Calculated properties

In the lab, FeF2 (amorphous) shows a saturation moment per atom of 1.3 μB (film, approximate; saturated at high field, below 21 K, magnetization). With hybrid DFT (HSE06), we obtain for rutile iron difluoride (shear strain of +2.25% between the [110] and [001] directions) a total magnetic moment per atom of 0.00 μ_B/atom.
Measurements on SiC (P63mc) find a formation enthalpy of -66.6 kJ/mol (4H). Calculations on 4H-carborundum with DFT (PBEsol) (remark: doubtful: it includes the strain energy of another functional's geometry) yield an E_form of -0.27 eV atom⁻¹.
Calculations on BaO6SrZr2 (space group Imm2) with DFT (PBE) yield an average volume per atom of 14.7 Å³/atom.
Calculations on wurtzite-stannite Cu2ZnGeS4 (space group Pmn21) (on the lattice of Cu2ZnSnS4) with DFT (PBEsol) yield an average nearest-neighbor distance ⟨dNN⟩ of 2.303 Å and a ⟨d⟩ from the Ge site to its 4 NNs of 2.294 Å.
Calculations on As2GaIn2Sb (space group Cm) (+1.6% biaxial strain in (100), no Poisson relaxation) with DFT (r2SCAN) yield an E_strained − E_unstrained of 5.721 meV/atom and an avg. in-plane stress (+ = tension) of 1.975 GPa.
With DFT (PBE), we obtain for Hf2MgO6Zn (space group R3) an average volume per atom of 11.8 Å³/atom.
Experimentally, Sn (Fd-3m) has a volume of 34.19 Å³/atom (diffraction). With DFT (r2SCAN), we obtain for alpha-elemental tin an average volume per atom of 35.4 Å³/atom.
Calculations on CaHfHg3Pd7 (space group Pm) with MACE-MPA-0 (machine-learned potential) yield an average volume per atom of 19.5 Å³/atom.
With PET-OMat-S (machine-learned potential), we obtain for In2AlGaN4 (space group Pm) an average volume per atom of 13.4 Å³/atom.
Calculations on InGa2AlAs4 (space group Cm) with DFT (LDA) yield a hole effective mass (harmonic mean over directions) of 0.086 m_0.
With PET-OMat-S (machine-learned potential), we obtain for Hg5S2Se2Te (space group I-4m2) an E_form of -0.15 eV atom⁻¹.
In experiments on SiO2 (P6222) at ambient pressure, the volume is 13.23 Å³/atom (diffraction). With non-SCC DFTB (tight binding), we obtain for SiO2 (space group P6222) (at 4 GPa) an average volume per atom of 12.7 Å³/atom.
Calculations on Cu3Pd3Sn2 (space group Pmm2) with SevenNet-l3i5 (machine-learned potential) yield a bulk modulus of 126 GPa.
Calculations on BaO6SnTi2 (space group Amm2) with DFT (r2SCAN) yield an E_form of -2.96 eV atom⁻¹.
In experiments on GeO2 (amorphous), the optical gap is 5.63 eV. With HSEsol, we obtain for germanium(IV) oxide (space group C2221) a calculated Eg of 5.11 eV.
With DFT (PBE), we obtain for Co2LiS4 (space group Fd-3m) a volumetric mass density of 3.750 g/cm^3, an average nearest-neighbor distance ⟨dNN⟩ of 2.279 Å, a unit-cell edge length a of 9.642 Å and a ⟨d⟩ from the Co site to its 6 NNs of 2.266 Å.
Calculations on Li2Mg (space group Fd-3m) (+2% biaxial strain in (001), no Poisson relaxation) with DFT (r2SCAN) yield a calculated Eg of 0.00 eV.
With SevenNet-0 (machine-learned potential), we obtain for InO6Sc2Y (space group R32) an average volume per atom of 12.8 Å³/atom.
Calculations on ordered Mg0.75Zn0.25O (space group C2/m) with DFT (PBEsol) yield an E_form of -2.47 eV atom⁻¹.
In the lab, PbS (halite, Fm-3m) at ambient pressure shows an electron mass of 0.16 m_e (density-of-states). With DFT (r2SCAN), we obtain for galena (lead monosulfide) (space group Fm-3m) (P = 1 GPa) a me* of 0.17 m_0.
With PET-MAD-S 1.6 (machine-learned potential), we obtain for ordered Ge0.5Si0.5O2 (space group Cmmm) a GH of 180.2 GPa and an E_VRH of 441.3 GPa.
With PET-MAD-S 1.6+D3(BJ) (machine-learned potential), we obtain for ordered Sc0.8In0.2N (space group I4/mmm) an E_form of -1.84 eV atom⁻¹.
Calculations on Co2Li3NbO6 (space group C2/m) with DFT (PBEsol) yield an average volume per atom of 9.2 Å³/atom.
With PBE0, we obtain for ordered AlP0.5As0.5 (space group Cm) a calculated lowest direct band-gap energy E_dir of 3.138 eV.